Calculated properties

| Crystal | Space group | System | Theory | Remark | Theoretical band gap [eV] | observed |
|---|---|---|---|---|---|---|
| WRuPdSi₃ | Pmm2, no. 25 | - | OFR2 | - | 0.00 | - |
| TeBiCl | Cmc21 | - | HSE06+D3 | - | 1.92 | TeBiCl (P63mc): band gap = 0.77 eV (an absorption edge that doping may raise slightly, at 5 K, by infrared transmission, on thin flakes) |
| TiAl | I4₁/amd, no. 141 | (001) surface plane, 10.9 Å film | DFT (r2SCAN) | - | 0.00 | bulk TiAl (phase not stated): band gap = 0 eV (metallic, no gap) |
| Rb₂TeO₂F₄ | I4/m, no. 87 | (101) surface plane, 20.4 Å film | HISS+SOC | - | 6.40 | - |
| Sc2RuCo | P4/mmm | (110) surface, 6.6 Å film | HISS | - | 0.00 | - |
| RuCu | - | (11-20)-oriented slab, about 8 Å thick | DFT-LDA | - | 0.00 | - |
| ordered In₀.₅Ga₀.₅As | P-4m2, no. 115 | - | hybrid DFT (HSE06) | - | 0.64 | In0.5Ga0.5As (alloy, F-43m): band gap = 0.72 eV (polycrystal, 300 K, direct, n = 5e16 to 2.5e18 cm-3, photoconductivity) |
| Pb2SnS2Te | P-3m1 | (10-10) surface, 11.1 Å film | DFT (r2SCAN) | doubtful: the cell's symmetry or starting geometry may have kept it from a lower structure | 1.04 | - |
| Ti3Ir | Immm | (010) surface, 8.8 Å film | HSE03 | - | 0.00 | bulk Ti3Ir (Pm-3n): band gap = 0 eV (a metal, no gap) |
| NiGaO3 | - | (001) film, about 9 Å thick ({0001} on the underlying hexagonal axes), with Al for the outermost Ga | SCAN+rVV10 | - | 0.47 | - |
| ordered ScSe₀.₅S₀.₅ | R3m, no. 160 | (11-20) surface plane, 7.3 Å film | hybrid DFT (HSE06) | - | 0.00 | - |
| YCuO3 | Pbcm | - | GW (G₀W₀@r²SCAN) | - | 2.59 | - |
| La₂Sc₂Bi₂P | I4/mmm, no. 139 | (100) surface plane, 4.8 Å film | hybrid DFT (HSE06) | - | 0.00 | - |
| Sb2SSe2 | R3m | sheet, 2 layers | HSE06+D3 | - | 0.70 | Sb2SSe2 (alloy, Pnma): band gap = 1.25 eV (nanostructure, optical absorption) |
| Ni₂Sn₃ | R-3c, no. 167 | (0001) surface plane, 10.9 Å film | hybrid DFT (HSE06) | - | 0.00 | - |
| MgBeSi₂As₄ | I-4, no. 82 | - | HSE03 | - | 1.63 | - |
| HgC₄N₂H₄Br₂ | C2/m, no. 12 | (100) surface plane, 17.9 Å film | HSE12s | - | 3.17 | - |
| Sc2CuGe2 | C2/m | (010) surface, 6.0 Å film | vdW-DF3-opt1 | - | 0.00 | - |
| SrLa4Pt4 | I4/m | - | BEEF-vdW | - | 0.00 | - |
| MgLaRhGe2 | I-4m2 | (100) surface, 8.3 Å film | DFT (PBEsol) | - | 0.00 | - |
| LiCdInTe3 | P1 | - | DFT (PBEsol) | - | 0.96 | - |
| BaMg2PtAg | Fmm2 | - | rev-vdW-DF2 | - | 0.00 | - |
| Rb₅CuBi₂ | R-3m, no. 166 | - | hybrid DFT (HSE06) | - | 0.73 | - |
| Zr₄CoAg | P4/mmm, no. 123 | (110) surface plane, 9.0 Å film | DFT (PBEsol) | - | 0.00 | - |